First-principles data

Within rSCAN, cubic NiReSb (space group F-43m, cubic) is found to have a volume of 16.6 Å³ per atom.
orthorhombic Ag₃Sb (space group Pmm2, orthorhombic) was studied in rSCAN (remark: doubtful: it includes the strain energy of another functional's geometry), where its energy of formation equals 0.11 eV per atom. As measured, it has a formation enthalpy of -0.5199 kJ/mol (powder, EMF).
Within GGA-PBEsol, Y2GaVO7 (space group Cm) (-1.5% uniaxial strain along [010]) is found to have a lattice constant a of 6.910 Å, a lattice constant b of 9.102 Å, a lattice constant c of 5.076 Å, a density of 4.361 g/cm³, a mean distance to the nearest neighbour of 1.842 Å and a shortest distance from V to its first shell of neighbours of 1.677 Å.
A 2D slab of ScSbSeTe₂ was studied in GGA-PBE (remark: doubtful), where its electron affinity equals 4.98 eV.
rhombohedral Ir₂Co₃Si₁₀ (space group R-3m, rhombohedral) ((010) plane strained biaxially by -1.6%) was studied in GGA-PBEsol, where its density of states within about 0.4 eV of the Fermi level equals 0.331 states/eV per atom, its energy relative to the unstrained cell equals 6.087 meV/atom and its mean in-plane stress, positive in tension equals -4.573 GPa.
Within GGA-PBEsol, trigonal ZrSi₅C₃Ge₃ (space group P3m1, trigonal) is found to have a density of 4.580 g/cm³, a mean distance to the nearest neighbour of 2.154 Å, a lattice constant a of 3.057 Å, a lattice constant c of 21.76 Å and a mean distance from the Zr site to its 10 nearest neighbours of 2.972 Å.
Within PET-MAD-S 1.6 (machine-learned potential), rhombohedral NbBiLi₂O₆ (space group R3, rhombohedral) is found to have a lowest optical phonon at the zone centre (negative if imaginary) of 151.7 cm⁻¹.
Within GGA-PBEsol, tetragonal PdNaPSe₄ (space group I4/mcm, tetragonal) is found to have a lattice constant a of 7.458 Å, a lattice constant c of 12.99 Å, a density of 4.377 g/cm³, a mean distance to the nearest neighbour of 2.391 Å, a shortest distance from Pd to its first shell of neighbours of 2.443 Å and a longest distance from Pd to its first shell of neighbours of 2.443 Å.